GGA-PBEsol gives AuCu2Ag (P4/mmm) a K0 of 156 GPa.
PET-OMat-S (machine-learned potential) predicts that WPt6Ga (P4/mmm) has a K0 of 225 GPa.
PET-OMat-S+D3(BJ) (machine-learned potential) predicts that Zn6S5Te (C2) has a K0 of 70 GPa.
MACE-MPA-0+D3(BJ) (machine-learned potential) predicts that Sr4PBiO (I4mm) has a K0 of 44 GPa.
PET-OMat-S (machine-learned potential) predicts that Mg2Pt9Pd (P4/mmm) has a K0 of 192 GPa.
GGA-PBEsol predicts that Ag4Sb (C2/m) has a K0 of 102 GPa.
r²SCAN predicts that Ta2TiGe3C6 (P3m1) has a K0 of 186 GPa.
MACE-MPA-0 (machine-learned potential) gives Ca2SO (Pmma) a K0 of 62 GPa.
MACE-MPA-0 (machine-learned potential) gives MgSc2Fe (P4/mmm) a K0 of 63 GPa.
GGA-PBEsol predicts that Cs2NaGaBr6 (Fm-3m) (on the lattice of Cs2NaInBr6) has a K0 of 13 GPa.
HSE06 gives V7Ag (Im-3m) a K0 of 199 GPa.
r²SCAN gives rock-salt scandium monoantimonide (Fm-3m) a K0 of 71 GPa. When it is measured, the bulk modulus is 58 GPa (powder, synchrotron X-ray diffraction under pressure).
GGA-PBEsol gives CrTiSiC3 (P3m1) (on the lattice of WTiSiC3) a K0 of 144 GPa.
r²SCAN gives TiNiCu2 (P21/m) a K0 of 164 GPa.
r²SCAN gives B4P3As (Amm2) a K0 of 163 GPa.
PET-OMat-S (machine-learned potential) predicts that caesium hydride (Fm-3m) (on the lattice of RbH) has a K0 of 18 GPa. Experimentally, unstrained CsH (6-coordinated) has a bulk modulus of 8 GPa.
GGA-PBEsol gives ScAuAg (I4mm) a K0 of 121 GPa.
GGA-PBEsol gives Lu6Se5 (C2/m) (on the lattice of Sc6Se5) a K0 of 119 GPa.
EAM (force field) gives Co3Pt8 (C2/m) a K0 of 269 GPa.
GGA-PBEsol gives BaZn3Si (P4/nmm) a K0 of 57 GPa.
MACE-MPA-0 (machine-learned potential) predicts that Mn2CoNi9 (P4/mmm) has a K0 of 197 GPa.
SevenNet-0 (machine-learned potential) gives InGa5P3As3 (Pmm2) a K0 of 65 GPa.
MACE-MPA-0 (machine-learned potential) gives Cu4Zn2SiGeSe4Te4 (Amm2) a K0 of 51 GPa.
SevenNet-l3i5 (machine-learned potential) gives Ti2FePt (P4/mmm) (remark: doubtful: it relaxed to a cell whose proportions differ from the given one's by over 8%) a K0 of 162 GPa.
GGA-PBEsol predicts that Sc2SbS (Pmmn) has a K0 of 83 GPa.
PET-OMat-S (machine-learned potential) predicts that Ba5Sr3Ca2Zn2 (I4mm) (I4mm order with 53% unlike pairs) has a K0 of 12 GPa.
GGA-PBEsol predicts that CoTiN2 (P3m1) has a K0 of 264 GPa.
GGA-PBEsol predicts that Zr3TaC2 (C2/m) has a K0 of 155 GPa.
GGA-PBEsol gives Sc4CP2 (I4/mmm) a K0 of 106 GPa.
PET-MAD-S 1.6 (machine-learned potential) gives Pb2MgSnSe2S2 (Pm) a K0 of 47 GPa.
PET-MAD-S 1.6 (machine-learned potential) predicts that Zr2WTi2C5 (R3m) (R3m order with 12% unlike pairs) has a K0 of 240 GPa.
GGA-PBEsol gives CdPt2Al (P4/mmm) (on the lattice of MgPt2Al) a K0 of 221 GPa.